Calculated properties

Calculations on Ge4PbSi4Sn3 (P1) with PBEsol yield a theoretical bandgap of 0.0 eV. With HSE03, we obtain for O7Sc2SiTi(010) surface (Cm) (13.0 Å thick layer) a theoretical bandgap of 5.4 eV. Calculations on B2 CoFe (Pm-3m) with WC yield a theoretical bandgap of 0.0 eV. Experimentally, CoFe (phase not stated) has a band gap of 0 eV (metallic, no gap). With TPSS, we obtain for Ge2Ni2Pd4Sn (Pm) a theoretical bandgap of 0.0 eV. With RPBE, we obtain for ordered Sn0.5Ge0.5O2(100) surface (I-4m2) (5.9 Å thick layer) a theoretical bandgap of 1.3 eV. With PBEsol, we obtain for BrCl5Cs2Pb2 (I4/mmm) a theoretical bandgap of 1.7 eV. With RPBE, we obtain for the (001) surface of Al (Fm-3m) (10.1 Å film) a theoretical bandgap of 0.0 eV. Experiment gives bulk Al (Fm-3m) a band gap of 0 eV (a metal, no gap). With LDA, we obtain for a nanosheet of AgAlCl4 (C2/m) (2L) a theoretical bandgap of 2.8 eV. Calculations on wurtzite SeZn (P6_3mc) with PBE yield a theoretical bandgap of 1.4 eV. Measurements on it find a band gap of 2.8 eV (wurtzite, 300 K, direct). Calculations on Bi4S3Sb4Se3Te6 (Pm) with PBE+D3(BJ) yield a theoretical bandgap of 0.3 eV. Calculations on GeSiW(100) surface (Cmcm) (9.3 Å thick layer) with PBEsol yield a theoretical bandgap of 0.0 eV. With AM05, we obtain for VMoH (Cm) a theoretical bandgap of 0.0 eV. Calculations on a (100)-oriented film of LaOSbZn (thickness: approx. 8 Å, indexing: ordered cell, substitution: Bi for outermost Sb) with LDA yield a theoretical bandgap of 0.2 eV. Calculations on the (001) surface of C54 TiSi2 (Fddd) (10.6 Å film) with LDA yield a theoretical bandgap of 0.0 eV. Measurements on bulk TiSi2 (Fddd) find a band gap of 0 eV (a metal, no gap). Calculations on Hf2O8SnTi (P3m1) with HSE06 yield a theoretical bandgap of 5.4 eV. Calculations on CoGePtSi(010) surface (Pmc2_1) (6.0 Å thick layer) with PBEsol yield a theoretical bandgap of 0.0 eV.